First-principles data

Formula  Space group  System  Theory  Remark  Result  measured
wolframite nickel tungsten oxide  -  NM calculation  GGA-PBE  -  energy with respect to the ferromagnetically initialized state 531.5 meV per Ni atom  -
Ta5N6  P63/mcm  +1.5% biaxial strain in the (10-10) plane  MACE-MPA-0 (machine-learned potential)  -  strain energy Es 8.663 meV per atom; mean in-plane stress (negative in compression) 8.178 GPa  -
rock-salt boron monophosphide  -  -  BLYP  doubtful: it includes the strain energy of another functional's geometry  formation enthalpy 0.85 eV/atom  BP (cubic, F-43m): formation enthalpy = -29 kcal/mol (295 K, from violet phosphorus)
YLuAl2O6  No. 51  -  SevenNet-0 (machine-learned potential)  without LO-TO splitting  top zone-centre optical mode 743 cm⁻¹  -
CsKH2F4  I422  +1.6% biaxial strain in the (001) plane  PET-OMat-S+D3(BJ) (machine-learned potential)  -  strain energy Es 1.284 meV per atom; mean in-plane stress (negative in compression) 0.772 GPa  -
3C-SiC  F-43m  +1% biaxial strain in the (001) plane  GGA-PBEsol  -  lowest zone-centre optic mode frequency (negative when imaginary) 773.0 cm⁻¹; mean electronic dielectric constant ε∞ 7.109; isotropically averaged refractive index n(λ → ∞) 2.666; birefringence (ne − no) -0.013  unstrained SiC (3C, F-43m): refractive index = 2.7 (300 K); unstrained SiC (F-43m): electronic permittivity = 6.52; unstrained SiC (hexagonal (synthetic moissanite), P63mc): size of the birefringence = 0.043 (single crystal, at 589 nm)
GaAl2N3  No. 71  under uniaxial strain of -0.8% in the [100] direction  CHGNet 0.3.0+D3(BJ) (machine-learned potential)  -  mean atomic volume 8.7 A^3/atom  -
CsAu3O2  No. 164  -  r²SCAN  -  harmonic mean of the directional hole effective masses 0.589 m_e  -
CaRu2PAs  I4mm  on the lattice of CaFe2PAs  TPSS  -  density of states within about 0.2 eV of the Fermi energy 0.434 states/eV per atom  -
α-Si3N4  P31c  +1% biaxial strain in the (0001) plane  PET-OMat-S (machine-learned potential)  -  strain energy Es 2.957 meV per atom; mean in-plane stress (negative in compression) 4.444 GPa  -
indium(II) telluride  No. 160  -  HSE06@PBE  doubtful: differences from other cells or methods may come from unequal k-meshes, smearings or other settings  calculated Eg 0.66 eV  InTe (tetragonal TlSe-type, I4/mcm): band gap = 0.4 eV (77 K, scanning tunnelling spectroscopy)
MoSeTe  No. 187  -  GLLB-SC  -  calculated direct band gap 0.824 eV  -
luzonite-type Ga0.75In0.25N  -  -  PBE+D3  -  formation enthalpy -0.31 eV/atom  -
SnBi2Te4  No. 67  -  GGA-PBE  -  energy relative to the I-4m2 ordering 0.294 meV per atom  -
PdCuCo4  No. 123  -  GGA-PBE  doubtful  density of states within about 0.2 eV of the Fermi energy 1.414 states/eV per atom  -
ZrTiN2  R-3m  at 5 GPa  GGA-PBEsol  -  density of states within about 0.2 eV of the Fermi energy 0.393 states/eV per atom  -
tetragonal diiron arsenide  -  -  PET-OMat-S (machine-learned potential)  -  mean atomic volume 13.4 A^3/atom  volume = 13.10 Å³/atom (diffraction)
ordered Mg0.5Cd0.5S0.75Se0.25  No. 65  (010)-plane biaxial strain: -2%  GGA-PBE  -  strain energy Es 7.738 meV per atom; mean in-plane stress (negative in compression) -3.079 GPa  -
Ba4Co3F14  P-62m  -  PBE+U  -  mean atomic volume 16.0 A^3/atom  -
ScCu2GaO4  P-3m1  -  WC  doubtful  harmonic mean of the directional hole effective masses 1.467 m_e  -
NiCu4  R-3m  -2.4% uniaxial strain along [0001]  GGA-PBEsol  -  density of states within about 0.2 eV of the Fermi energy 0.476 states/eV per atom; strain energy Es 6.465 meV per atom  -
ordered Ge0.25Si0.75O2  No. 12  -  PBE+D3(BJ)  -  mean atomic volume 8.3 A^3/atom  -
anatase hafnium(IV) oxide  -  -  GGA-PBE  -  vt (polycrystal) 2.468 km/s; Debye temperature from elastic wave velocities 342.8 K  HfO2 (P21/c): Debye temperature = 484 K (polycrystal, from elastic constants, from sonic-resonance elastic moduli)
ScVMnOs  F-43m  -  PBE+rVV10L  doubtful  formation enthalpy -0.19 eV/atom  -